First-principles data

compound; symmetry; case; functional; remark; calculated energy band gap [eV]; measured
Ca3PtZn3; C2/m, monoclinic; -; r2SCAN; -; 0.00; -
ZnSe1−xSx (x = 0.364); F-43m, cubic; random mixed crystal; HSE06; -; 2.69; -
Al2O3; Pna21, orthorhombic; -; r2SCAN; -; 5.99; Al2O3 (hR10, R-3c): band gap = 8.7 eV (ceramic, >99% purity)
Al2.5B1.5C3; R-3m; random alloy; HSE06; The cell didn't keep the structure that is given, since its atoms moved up to 1.0 Å from their sites, so its values are those of a distorted form; 1.97; -
SrxCa1−xWO4 (x = 0.25); I41/a, tetragonal; random mixed crystal; HSE06; -; 5.79; -
Ge0.375Sn0.625Se; Pnma; random alloy; HSE06; -; 1.19; -
Ba2V0.75Fe0.25O4; P21/c, monoclinic; random mixed crystal; HSE06; -; 2.08; -
NiAs-type BaO; P63/mmc; -; r2SCAN; -; 2.90; BaO (NaCl structure, Fm-3m): band gap = 3.98 eV (2 K, direct, at X)
FeGaO3; R-3c, rhombohedral; random mixed crystal; HSE06; -; 3.56; undoped FeGaO3 (orthorhombic Pna21): band gap = 2.2 eV (powder, 300 K, UV-vis diffuse reflectance)
Al4C2.25Si0.75; R-3m, rhombohedral; random mixed crystal; HSE06; The cell didn't keep the structure that is given, since its atoms moved up to 1.3 Å from their sites, so its values are those of a distorted form; 0.57; -
Nb2Pt3; Immm; -; r2SCAN; -; 0.00; -
SbAs3Se6; P21/m, monoclinic; -; r²SCAN+rVV10; -; 0.63; -
In4.5Sc1.5WO12; R-3, rhombohedral; random mixed crystal; HSE06; -; 4.21; -
Ti5CN4; Immm, orthorhombic; -; r2SCAN; -; 0.00; -
ZrxCr1−xO2 (x = 0.938); P21/c, monoclinic; random mixed crystal; HSE06; -; 2.74; -
Ca2Ge0.375Si0.625O4; Pnma, orthorhombic; random mixed crystal; HSE06; -; 5.69; -
PbxHg1−xTe (x = 0.633); Fm-3m, cubic; random mixed crystal; HSE06; -; 0.65; -
ZnSnxGe1−xP2 (x = 0.375); I-42d, tetragonal; random mixed crystal; HSE06; -; 1.89; -
GaxV1−xN (x = 0.75); P63mc, hexagonal; random mixed crystal; HSE06; -; 2.24; -
SnxSi1−xO2 (x = 0.738); P42/mnm, tetragonal; random mixed crystal; HSE06; -; 3.19; -
CuTeSe; Pnma; -; r²SCAN+rVV10; -; 0.00; CuTeSe (phase not stated): band gap = 0 eV (a metal, no gap)
(AlxLu1−x)2O3 (x = 0.979); R-3c, rhombohedral; random mixed crystal; HSE06; -; 7.89; -
Cd0.125Mg0.875GeAs2; I-42d; random alloy; HSE06; -; 1.42; -
CoxMg1−xF2 (x = 0.75); P42/mnm, tetragonal; random mixed crystal; HSE06; -; 5.00; -
(VxFe1−x)2O3 (x = 0.625); R-3c, rhombohedral; random mixed crystal; HSE06; -; 1.95; -
Ni2.167Co0.833V2O8; Cmce, orthorhombic; random mixed crystal; HSE06; -; 3.43; -
CdxMg1−xSe (x = 0.75); P63mc, hexagonal; random mixed crystal; HSE06; -; 2.05; -
Sc0.892Y0.108N; Fm-3m; random alloy; HSE06; -; 0.95; -
6H-Ba4Ta2O9; P63/m, hexagonal; -; r2SCAN; -; 4.59; -
Mg7NiO8; P4/mmm; -; r²SCAN+U; -; 4.09; -
Gd2Ti0.5Ru1.5O7; Fd-3m; random alloy; HSE06; -; 1.67; -
Bi2O2Te0.75Se0.25; I4/mmm, tetragonal; random mixed crystal; HSE06; -; 0.63; -